DFT results

Within AM05, hexagonal Cr$_2$SbTe [P-6m2] (+2.4% biaxial strain in the (0001) plane) is found to have a calculated VBM–CBM gap of 0.0 eV.

hexagonal lithium zinc antimonide (LiZnSb) [P6$_3$mc] (+2.4% uniaxial strain along [010], other dimensions held) was studied in HSE06@PBE, where its calculated VBM–CBM gap equals 0.8 eV.

Within LDA, InGaAl2P4 [Pm] (+2.25% shear strain between [001] and [100]) is found to have a strain energy of 1.181 meV per atom and a shear stress of 0.798 GPa.

orthorhombic Al$_7$PAs$_6$ [Imm2] (+1% biaxial strain in the (001) plane) was studied in GFN1-xTB (tight binding), where its strain energy equals 1.033 meV per atom and its average in-plane stress (tensile positive) equals 0.756 GPa.

orthorhombic TaWMo$_2$Ge$_4$Si$_4$ [Imm2] was studied in GGA-PBE, where its mean atomic volume equals 15 A^3/atom.

Within GGA-PBEsol, S [P3121] is found to have a mean atomic volume of 25 A^3/atom. Experimentally, S (Fddd) has a volume of 25.76 Å³/atom (298 K, diffraction).

Within GGA-PBE, HfSi3O8 [C2] is found to have a mean Hf-site bond distance (CN = 4) of 1.948 angstrom.

Within PBE+D3(BJ), WMoSe2Te2 [P-6m2] is found to have a calculated VBM–CBM gap of 0.7 eV.

trigonal ordered In$_{0.5}$Ga$_{0.5}$S$_{0.5}$Se$_{0.5}$ [P3m1] (-2.4% biaxial strain in the (0001) plane) was studied in MACE-MPA-0+D3(BJ) (machine-learned potential), where its mean atomic volume equals 25 A^3/atom.

Within SevenNet-l3i5 (machine-learned potential), hexagonal MoSn$_2$ [P6$_2$22] (-0.8% biaxial strain in the (0001) plane) (remark: doubtful: it relaxed to a cell whose proportions differ from the given one's by over 8%; without LO-TO splitting) is found to have a highest-frequency Γ mode without LO–TO splitting of 182 1/cm.

hexagonal PdNiAs [P-62m] (+1.2% uniaxial strain along [11-20]) was studied in optB88-vdW, where its mean atomic volume equals 14 A^3/atom.

CuS2 [Pnnm] was studied in PET-OMat-S (machine-learned potential) (remark: doubtful: it includes the strain energy of another functional's geometry), where its relative total energy (Pa-3 phase taken as zero) equals -2.42 meV per atom.

Within GGA-PBEsol, cubic ordered Ba$_{0.5}$Ca$_{0.5}$NbO$_3$ [Fm-3m] is found to have an E$_{form}$ of -2.9 eV/atom.

Within GGA-PBEsol, TaW3Ag [Cm] (+1% uniaxial strain along [001]) is found to have a mean atomic volume of 16 A^3/atom.

Within GGA-PBE, ScYN2 [C2/m] (remark: doubtful: it includes the strain energy of another functional's geometry) is found to have an E$_{form}$ of -1.7 eV/atom.

InBNP [P3m1] was studied in r²SCAN (remark: doubtful: so small a gap may close between the k-points), where its calculated VBM–CBM gap equals 0.1 eV.